Calculated properties

Calculations on SrIn$_{2}$SbP (P6$_{3}$mc) (+1.5% uniaxial strain along [0001], other dimensions held) with PBE0@PBE (remark: doubtful: the step to a band edge, which was taken from another method's bands, may not hold here) yield a computed bandgap of 0.54 eV.
In experiments on Mg2Si (Fm-3m), the band gap is 0.77 eV (antifluorite, 0 K). Calculations on Mg$_{2}$Si (Fm-3m) with PBEsol yield a computed bandgap of 0.17 eV.
Experimentally, Ag2O (Pn-3m) has an optical gap of 1.34 eV (roughly, from a Tauc plot that assumes an indirect gap, at an unstated temperature, by diffuse reflectance, on a powder). Calculations on cubic Ag$_{2}$O (Pn-3m) (+1.6% biaxial strain in the (110) plane, other dimensions held) with PBEsol yield a computed bandgap of 0.00 eV.
With HSE06@PBE, we obtain for Mo$_{4}$S$_{3}$Se$_{2}$Te$_{3}$ (Pm) (+1% biaxial strain in the (001) plane) a computed bandgap of 0.91 eV.
With GW (G0W0@PBE), we obtain for NaBiSeTe (P3m1) a computed bandgap of 1.16 eV.
With LDA, we obtain for In$_{4}$GaAlN$_{6}$ (P3m1) (+1% uniaxial strain along [11-20]) a computed bandgap of 0.34 eV.
Experimentally, unstrained CrSi2 (P6222) has a band gap of 0.3 eV (approximate value). Calculations on CrSi$_{2}$ (P6$_{4}$22) (+2.4% uniaxial strain along [0001], other dimensions held) with optB88-vdW yield a computed bandgap of 0.45 eV.
With B3LYP, we obtain for ZnSnN2 (P3m1) (remark: doubtful: the k-mesh, or the interpolation on it, may be too coarse) a computed bandgap of 0.46 eV.
Calculations on PdNi3GeSi3 (Pm) (at 4 GPa) with PBE yield a computed bandgap of 0.00 eV.
Experimentally, unstrained BiTaO4 (P-1) has a band gap of 2.77 eV (powder, UV-visible diffuse reflectance). Calculations on BiTaO$_{4}$ (I4$_{1}$/amd) (-3% uniaxial strain along [001]) with PBE0@PBE yield a computed bandgap of 4.69 eV.
With PBE, we obtain for Ta4ZrCN4 (R3m) (at 7.5 GPa) a computed bandgap of 0.00 eV.
Calculations on LiSbS$_{2}$ (C2/c) (-0.5% biaxial strain in the (100) plane) with PBEsol yield a computed bandgap of 0.00 eV.